[r²SCAN0] tantalum nickel sulfide Ta2NiS5 [Cmcm, #63]: ΔHf = -1.1 eV atom⁻¹
[revPBE] α-BeH2 [Ibam, #72]: average volume per atom = 8 Å³/atom [measured: volume 8.09 Å³/atom (diffraction)]
[r²SCAN+D3] calcium gallium oxide CaGa2O4 [Pna21, #33]: εs = 12 [measured: CaGa2O4 (phase not stated): static permittivity 10.6 (ceramic, microwave frequency, sintered at 1275 C)]
[LAK] rock-salt BaSe: average volume per atom = 38 Å³/atom [measured: volume 35.94 Å³/atom (diffraction)]
[PBE+D3] RbPSe6 [Pca21, #29]: average volume per atom = 28 Å³/atom [measured: volume 28.92 Å³/atom (293 K, diffraction)]
[revPBE+D3] full-Heusler Mn2VAl: average volume per atom = 12 Å³/atom
[r2SCAN meta-GGA] xenotime YPO4: computed E_gap = 6.6 eV [measured: optical gap 8.55 eV (powder, 7 K, exciton peak in VUV luminescence excitation spectrum)]
[DFT (PBE)] rock-salt EuS [Fm-3m, #225]: c33 = 134 GPa, c44 = 28.7 GPa, c66 = 28.7 GPa [measured: C44 27.3 GPa (cubic, 77 K)]
[AM05] Nd3Te4 [I-43d]: average volume per atom = 30 Å³/atom [measured: volume 29.95 Å³/atom (diffraction)]
[HSEsol] CdI2-type SnSe2: computed Eg^dir = 1.83 eV [measured: smallest direct gap 1.62 eV (CdI2 type (C6), direct transition, optical absorption)]
[revPBE] HgIn2Se4 [I-4]: average volume per atom = 32 Å³/atom [measured: volume 28.00 Å³/atom (diffraction)]
[revPBE+D3] tetragonal BaO2: computed Eg^dir = 2.45 eV